{"formula": "intermetallic MgLa2Li3Al4", "sg": "P-4m2", "xc": "r2SCAN", "bulk modulus K [GPa]": 37}
{"formula": "Sb2S3 (antimony trisulfide)", "sg": "P2_1/m", "xc": "r2SCAN", "bulk modulus K [GPa]": 19, "experimental value": "Sb2S3 (Pnma): bulk modulus = 26.9 GPa (pressure-volume equation of state)"}